Simulation summary

| compound | space group | system | theory | remark | result | experiment |
|---|---|---|---|---|---|---|
| MnGa4 | Im-3m | (110) surface | r²SCAN | on (110), O next to Ga, H to Mn | DFT-r2SCAN energy of side-by-side H2O dissociation products -0.87 eV | - |
| Al2NiSc | Cmcm, no. 63 | (010) slab | r²SCAN | on (010), next to Al and Sc | DFT-r2SCAN energy of side-by-side CH4 dissociation products -0.58 eV | - |
| Nb20Co3Pt6Al | Pm | - | r²SCAN | - | magnetization M 0.07 Bohr magnetons per atom | - |
| CaCo4Cu3O12 | Im-3, no. 204 | - | r²SCAN | - | shear modulus 112 GPa; Young's modulus of elasticity 289 GPa | - |
| GaHgIO6 | P-31c, no. 163 | - | r²SCAN+rVV10 | - | bulk modulus K 129 GPa | - |
| Sr9Bi2Te6 | C2/m | - | r²SCAN+rVV10 | - | density 4.98 g/cm³; energy above the convex hull of competing phases 43 meV atom⁻¹; atomization energy per atom 3.93 eV/atom | - |
| Co2TcO4(OH)3 | R-3 | - | r²SCAN+U+rVV10 | the magnetic order is undecided | magnetization M 0.23 Bohr magnetons per atom | - |
| AgCl4Nd | I41/a, no. 88 | (100) slab | r²SCAN+rVV10 | - | surface energy per unit area 0.34 J m-2 | - |
| Ag3AuCa2O8Zr2 | P2, no. 3 | - | the study of doping limits (r²SCAN, against HSE06's band edges) | - | p-type pinning energy relative to the VBM 0.31 eV; n-type doping limit below the CBM 2.04 eV | - |
| C2HgLi2Si | I-42d, no. 122 | - | r²SCAN | - | E_form 0.30 eV/atom | - |
| CsRbSiTe3 | P-1 | - | GGA-PBEsol | - | bulk modulus K 10 GPa | - |
| C4IrN4Y | I4/m, no. 87 | - | r²SCAN | - | bulk modulus K 13 GPa | - |
| MgNiIr5CdB2 | Cmmm | - | HSE06 | - | density 15.15 g/cm³; energy above the convex hull of competing phases 6 meV atom⁻¹ | - |
| AlGa2Ta | I-4m2, no. 119 | - | r²SCAN | - | bulk modulus K 146 GPa | - |
| CuInSe2 | P2/m | - | r²SCAN+rVV10 | - | atomic volume 24.0 Å³/atom | CuInSe2 (I-42d): volume = 24.29 Å³/atom (diffraction) |
| K2Mg6NaO12RbSn2 | C2/m, no. 12 | - | r²SCAN | - | E_form -2.35 eV/atom | - |
| HgI3Rb | P4/mmm, no. 123 | - | DD-RSH-CAM with spin-orbit coupling | - | calculated difference between the lowest direct and fundamental band gaps (E_dir − Eg) in DD-RSH-CAM 0.51 eV | - |
| Ba2Cu3Ir5Sc8 | P4/nmm, no. 129 | - | r²SCAN | - | atomic volume 21.9 Å³/atom | - |
| CuNi2 | Pmmn, no. 59 | (001) slab | r²SCAN | on (001), O next to Cu, H to Cu and Ni | dissociative adsorption barrier of gas-phase H2O (r2SCAN) 0.30 eV; r²SCAN barrier height ΔE‡ for dissociating adsorbed H2O 0.77 eV; H2O dissociation TS energy (r2SCAN) 0.3 eV; DFT-r2SCAN energy of side-by-side H2O dissociation products -0.62 eV | - |
| LaS6Ti2Y | P21/m, no. 11 | - | r²SCAN | - | magnetization M 0.00 Bohr magnetons per atom | - |
| Al5Re3Sm4 | Amm2, no. 38 | - | r²SCAN | - | shear modulus 61 GPa; Young's modulus of elasticity 153 GPa | - |
| Al4SnTe4 | I-4, no. 82 | - | r²SCAN+rVV10 | - | shear modulus 22 GPa; Young's modulus of elasticity 55 GPa | - |
| AuCs2 | P-3m1, no. 164 | - | r²SCAN+rVV10 | the magnetic order is undecided | maximum local magnetic moment 0.02 μ_B; spontaneous magnetization 0.03 T; spin polarization ratio at the Fermi energy (absolute value) 13 % | - |
| K2InCr2HfS8 | C2/m | - | r²SCAN | - | bulk modulus K 38 GPa | - |